DFT results

formula & space group & case & theory & remark & highest zone-center phonon [cm-1] & lab value \\
\hline
Y$_{2}$SH$_{4}$ & R$\bar{3}$m, No. 166 & - & PET-OMat-S+D3(BJ) (machine-learned potential) & without LO-TO splitting & 1264 & - \\
Ag2HgGeS3Te & Cm & - & r2SCAN meta-GGA & without LO-TO splitting & 366 & - \\
Cd$_{3}$LiCsO$_{4}$ & Cm, No. 8 & - & r2SCAN meta-GGA & without LO-TO splitting & 513 & - \\
PtMn$_{2}$W & P4/mmm, No. 123 & - & DFT (PBEsol) & without LO-TO splitting & 267 & - \\
Ga$_{2}$Au$_{2}$S$_{3}$Se & C2, No. 5 & at the lattice parameters of Ag$_{2}$Ga$_{2}$S$_{3}$Se & r2SCAN meta-GGA & without LO-TO splitting & 350 & - \\
CuHf$_{2}$B$_{2}$ & Cmmm, No. 65 & - & PET-OMAD-S (machine-learned potential) & without LO-TO splitting & 771 & - \\
Ni$_{2}$V$_{3}$ & I4/mmm, No. 139 & [001] axis strained uniaxially by +1% & PET-OMat-S (machine-learned potential) & without LO-TO splitting & 291 & - \\
In$_{2}$MnS$_{2}$Se$_{2}$ & P1, No. 1 & at the lattice parameters of MnGa$_{2}$S$_{2}$Se$_{2}$ & r2SCAN meta-GGA & without LO-TO splitting & 343 & - \\
BaAgSi3 & I4mm & - & SevenNet-0 (machine-learned potential) & without LO-TO splitting & 288 & - \\
AuKCs$_{3}$I$_{2}$Cl & Pm, No. 6 & - & r2SCAN meta-GGA & without LO-TO splitting & 116 & - \\
trigonal K₄O₆SSe & P3m1 & -3% biaxial strain parallel to (0001) & DFT (PBEsol) & without LO-TO splitting & 952 & - \\
TiSc$_{2}$S$_{4}$ & Cmmm, No. 65 & - & HSE06 hybrid DFT & without LO-TO splitting & 378 & - \\
ScGa$_{3}$O$_{6}$ & R$\bar{3}$, No. 148 & - & r2SCAN+D3(BJ) & without LO-TO splitting & 751 & - \\
AlGa3N3Sb & Cm & - & r2SCAN meta-GGA & without LO-TO splitting & 874 & - \\
Sc$_{2}$SrO$_{4}$ & P2$_{1}$/m, No. 11 & - & r2SCAN meta-GGA & without LO-TO splitting & 585 & - \\
ZnRb$_{2}$O$_{2}$ & I4/mmm, No. 139 & - & DFT-LDA & without LO-TO splitting & 787 & - \\
WHf$_{2}$Se$_{4}$Te$_{2}$ & P3m1, No. 156 & - & rVV10 & without LO-TO splitting & 221 & - \\
SnMg$_{2}$O$_{4}$ & C2/m, No. 12 & - & DFT (PBEsol) & without LO-TO splitting & 681 & - \\
CN & Pnnm, No. 58 & -1.5% equibiaxial strain in (010) & DFT (PBEsol) & without LO-TO splitting & 1378 & unstrained CN (Pbca): highest zone-centre phonon = 2340 cm⁻¹ (20 K, Raman spectroscopy) \\
PbSc2RuO6 & R3 & +2% biaxial strain in the (0001) plane & DFT (PBEsol) & without LO-TO splitting & 601 & - \\
Ga$_{2}$In$_{3}$P$_{4}$Sb & Cm, No. 8 & - & r2SCAN meta-GGA & without LO-TO splitting & 356 & - \\
BeZn2Se3 & P3m1 & at 1 GPa & PBEsol+U+D3(BJ)-ATM & without LO-TO splitting & 540 & BeZn2Se3 (alloy, F-43m) at ambient pressure: highest zone-centre phonon = 466 cm⁻¹ (Raman backscattering) \\
InPd$_{2}$Cu & Fm$\bar{3}$m, No. 225 & - & HISS & without LO-TO splitting & 185 & - \\
Na2Li2CaP2 & R-3m & on the lattice of Na2Li2SrP2 & SG4 & without LO-TO splitting & 393 & - \\